First-principles data

When thallium iodide (space group Cmcm) is calculated with rev-vdW-DF2, the V/N is 39.1 A^3/atom. When TlI (Cmcm) is measured, the volume is 38.86 Å³/atom (diffraction).
We ran B3LYP on trirutile lithium hexafluorotitanate (-1.5% [100] uniaxial strain) and found that its theoretical energy band gap is 6.82 eV.
When WSiGe (space group P3₂12) (uniaxially strained by +1.5% along [0001], zero transverse strain) is calculated with MACE-MPA-0 (machine-learned potential) (remark: without LO-TO splitting), the highest phonon wavenumber at q = 0 (without LO–TO splitting) is 309 cm⁻¹.
When La₂ScAlO₆ (space group P4/mcc) is calculated with vdW-DF-cx (remark: doubtful: it includes the strain energy of another functional's geometry), the energy difference ΔE with respect to the I4/m ordered configuration is 19.21 meV per atom.
We ran HSE06 on MnGeO₄ (space group Cmmm) (remark: not the ground state) and found that its magnetic moment is 0.50 μB per atom.
When ordered Hg₀.₆Zn₀.₂Cd₀.₂Se₀.₂Te₀.₈ (space group Cm) (biaxial ε∥ = +2.4%, (010) plane) is calculated with Stillinger-Weber (force field), the V/N is 32.2 A^3/atom.
We ran r²SCAN on PtPdSi2 (space group Pmn21) (at 12 GPa) and found that its average DOS within approximately ±0.2 eV of the Fermi level is 0.213 states/eV per atom.
When KLaTi₂O₆ (space group Pmm2) (sheared by +1.8% between the [001] and [010] axes) is calculated with r²SCAN, the theoretical energy band gap is 2.38 eV.